DFT results

Calculations on Ba3ZrHf2O9 [P-3m1] with SevenNet-0+D3(BJ) (machine-learned potential) yield a volume per atom of 14.8 Å^3/atom. With PBEsol, we obtain for calcite-type InBO3 [R-3c] a volume per atom of 10.5 Å^3/atom. In experiments on it, the volume is 10.36 Å³/atom (296 K, diffraction). With PBEsol, we obtain for rocksalt MgO a volume per atom of 9.4 Å^3/atom. Measurements on it find a volume of 9.35 Å³/atom (300 K, diffraction). Calculations on galena (PbS) with RPBE yield a volume per atom of 28.0 Å^3/atom. Measurements on it find a volume of 26.06 Å³/atom (250 K, diffraction). Calculations on Cu3AsP2Cl2 [Fmm2] (pressure: 6 GPa) with PET-OMAD-S (machine-learned potential) yield a volume per atom of 17.3 Å^3/atom. With PBEsol, we obtain for Sc2InAlN4 [Pmmm] (+1.5% biaxial strain parallel to (001)) a volume per atom of 11.1 Å^3/atom. Calculations on soda niter (NaNO3) with PBE yield a volume per atom of 13.1 Å^3/atom. Experimentally, it has a volume of 12.28 Å³/atom (diffraction). Calculations on CuZr [Cm] (-3% biaxial strain in the (010) plane) with PBEsol yield a volume per atom of 16.4 Å^3/atom. With MACE-MPA-0 (machine-learned potential), we obtain for CoPt2RuSi4 [Pm] (at 4.5 GPa) a volume per atom of 13.8 Å^3/atom. With PBEsol, we obtain for HfZrWC [P-6m2] (-3% [0001] uniaxial strain) a volume per atom of 15.8 Å^3/atom. Calculations on ZrMoS5 [I4mm] with PBE yield a volume per atom of 35.8 Å^3/atom. Calculations on Ta3Nb2Ru5 [P4/mmm] (-1% biaxial strain in the (110) plane) with PBEsol yield a volume per atom of 15.4 Å^3/atom. With PBE, we obtain for Sr3CrN3 [P6_3/m] (pressure: 10 GPa) a volume per atom of 17.4 Å^3/atom. Calculations on Pd4GeSi [P-6] (-1% biaxial strain in the (0001) plane) with PBEsol yield a volume per atom of 14.3 Å^3/atom. Calculations on SnGe4Te5 [I4/mmm] (pressure: 4 GPa) with PET-OMat-S (machine-learned potential) yield a volume per atom of 26.1 Å^3/atom. Calculations on Li2HfMoO6 [R3] (-1.6% biaxial strain parallel to (0001)) with PBEsol yield a volume per atom of 10.8 Å^3/atom.